Computed values

- Mn3Ge (space group P6_3/mmc), +0.8% strain applied along the [1-100] axis: PBEsol total magnetic moment per atom 1.12 μ_B/atom; vs measured: unstrained Mn3Ge (D0_22, I4/mmm): saturation moment per atom = 0.23 μB (298 K, composition Mn3.4Ge)
- Ca2TlGaN2 (space group P4mm): AM05 (remark: doubtful: the k-mesh, or the interpolation on it, may be too coarse) electronic DOS in a window of about ±0.2 eV centered on the Fermi energy 0.135 states/eV per atom
- HfRuCl6 (space group P-31m): rev-vdW-DF2 minimum optical phonon frequency ω_min at the Γ point (imaginary modes negative) 47.76 cm-1
- Ti2FeIr2CoAl2 (space group P-4m2): PBEsol total magnetic moment per atom 0.11 μ_B/atom
- Tl4Se5Te (space group I4/m), at 1 GPa: r2SCAN electronic DOS in a window of about ±0.2 eV centered on the Fermi energy 0.501 states/eV per atom
- ordered Ba0.5Sr0.5ZrO3 (space group Pmma), Pmma configuration, 33% heteroatomic pairs: LDA (remark: doubtful: it includes the strain energy of another functional's geometry) total-energy difference E − E(ordered Imm2) -0.425 meV atom⁻¹
- Ca2Rh3P (space group R-3m): HSE06 calculated band gap 0.00 eV
- Na2OsCl6 (space group R-3): r2SCAN+rVV10 highest spin moment of any atom 1.343 μB
- stannite Cu2CdSiTe4 (space group I-42m), -2.4% biaxial strain in the (110) plane: HSE06 unit cell dimension a 6.150 angstrom, lattice parameter c 11.62 angstrom, ρ 5.886 g/cm^3, mean nearest-neighbor separation 2.566 angstrom, shortest bond length from Cd to its first coordination sphere 2.809 angstrom, longest Cd–neighbour distance in the first coordination sphere 2.846 angstrom; vs measured: unstrained Cu2CdSiTe4 (stannite, I-42m): density = 5.86 g/cm³ (300 K, X-ray); unstrained Cu2CdSiTe4 (tetragonal, I-42m): a = 6.12, c = 11.79 Å
- Ag3PSe4 (space group Pmn2_1), -3% biaxial strain parallel to (001): r2SCAN longest Se–neighbour distance in the first coordination sphere 2.225 angstrom, ε⊥ (normal to the (001) plane) 3.310 %
- ordered Cd0.2Hg0.2Zn0.6Se (space group Imm2), +2% biaxial strain parallel to (001): MACE-MPA-0+D3(BJ) (machine-learned potential) strain energy Es 2.865 meV atom⁻¹, average of the two in-plane principal stresses (tension taken as positive) 0.886 GPa
- Ta2CrZn (space group P4/mmm): r2SCAN ρ 13.04 g/cm^3, mean nearest-neighbor separation 2.683 angstrom, unit cell dimension a 3.146 angstrom, lattice parameter c 6.169 angstrom, mean distance d_avg of the 14 nearest atoms from the Ta site 2.887 angstrom
- Y4AuCd (space group P4/mmm): PBEsol formation enthalpy -0.37 eV atom⁻¹
- NbB2 (space group P6/mmm), fixed CrB2 cell: PBEsol electronic DOS in a window of about ±0.2 eV centered on the Fermi energy 0.214 states/eV per atom, average Fermi velocity 11.15 10⁵ m/s
- Sr2PI (space group R-3m): RS-DDH calculated band gap 2.79 eV
- C3H5N5 (space group P2_1/c): HSE06+D3(BJ) calculated lowest direct bandgap 5.098 eV
- ordered Hf0.5Zr0.5Sb0.5As0.5 (space group P-3m1): PET-OMat-S (machine-learned potential) S-wave velocity of the polycrystalline material 2.553 km/s, Debye temperature from elastic constants 301.0 K
- tetragonal YNbO4 (space group I4_1/a), -1% biaxial strain parallel to (001): r2SCAN strong-absorption onset (α = 10 μm⁻¹) 4.812 eV, reflectivity at 589 nm 14.56 %, n at 589 nm 2.234, imaginary refractive index (589 nm) 0.000, n at 193 nm 2.522, imaginary refractive index (193 nm) 0.829
- SrVF6 (space group R-3m), spins antiparallel between neighbouring (10-11) planes: HSE06 total magnetic moment per atom 0.00 μ_B/atom
- Nb2AlW12 (space group I4/m), shear strain of +1.5% between the [110] and [001] directions: PBEsol calculated band gap 0.00 eV
- Pt: r2SCAN K0 274 GPa; vs measured: bulk modulus = 277 GPa (equation of state from compression to 100 GPa)
- ordered Ga0.5In0.5P0.5As0.5 (space group Pmm2): GW (G0W0@HSE06) calculated band gap 1.36 eV
- Mn2Pt3Zn (space group P-3m1): PBEsol+DMFT (remark: not the ground state) max. long-lived d moment (PM state) 3.956 μB, maximum instantaneous local moment of a d shell 4.053 μB
- ordered Sn1.5Ge1.5C (space group R3m): optB88-vdW electronic DOS in a window of about ±0.2 eV centered on the Fermi energy 0.322 states/eV per atom